At the LDA level, C14 ZrMn2 (space group P63/mmc) shows a formation enthalpy of -0.23 eV per atom. Experiment gives it a formation enthalpy of -66.6 kJ/mol (high-temperature drop calorimetry).
According to LDA, ordered Hg0.5Zn0.5S0.5Te0.5 (space group R3m) has a formation enthalpy of -0.40 eV per atom.
At the PET-OMat-S (machine-learned potential) level, RbCuCrN2 (space group P-4m2) shows a formation enthalpy of 0.00 eV per atom.
At the LAK level, a freestanding sheet of ordered W0.5Mo0.5S2 (remark: doubtful: it includes the strain energy of another functional's geometry) shows a formation enthalpy of -0.88 eV per atom.
At the PBE level, W3Al (space group Pm-3n) shows a formation enthalpy of -0.06 eV per atom.
According to PET-OMat-S (machine-learned potential), CaYAl8 (space group Cmmm) has a formation enthalpy of -0.22 eV per atom.
At the r2SCAN level, Pb3SnTi2O9 (space group P4/mmm) (remark: doubtful: it includes the strain energy of another functional's geometry) shows a formation enthalpy of -2.23 eV per atom.
According to PET-MAD-S 1.6 (machine-learned potential), Sn2C3 (space group R3m) (remark: doubtful: it includes the strain energy of another functional's geometry) has a formation enthalpy of 1.35 eV per atom.
According to PBE+D3(BJ), AuTlCl4 (space group C2/m) has a formation enthalpy of -0.46 eV per atom.
At the PBE level, AgAl (space group R-3m) (started as CuPt type) shows a formation enthalpy of -0.05 eV per atom.
At the TPSS level, GeTeO4 (space group Cmmm) (remark: doubtful: it includes the strain energy of another functional's geometry) shows a formation enthalpy of -1.14 eV per atom.
According to PBEsol, Co7Ni (space group Pmm2) has a formation enthalpy of -0.01 eV per atom.
According to LDA, HfO2 (space group Pca21) (remark: doubtful: it includes the strain energy of another functional's geometry) has a formation enthalpy of -3.89 eV per atom. Measurements on HfO2 (phase not stated) find a formation enthalpy of -271.1 kcal/mol (298 K).
At the LDA level, ordered In0.2Ga0.8P0.6As0.4 (space group R3m) shows a formation enthalpy of -0.32 eV per atom.
At the PBEsol level, CsRbAuInCl6 (space group F-43m) shows a formation enthalpy of -1.31 eV per atom.
According to r2SCAN, NiAs (space group F-43m) has a formation enthalpy of 0.04 eV per atom. Measurements on NiAs (hexagonal, P63/mmc) find a formation enthalpy of -0.373 eV/atom (298 K).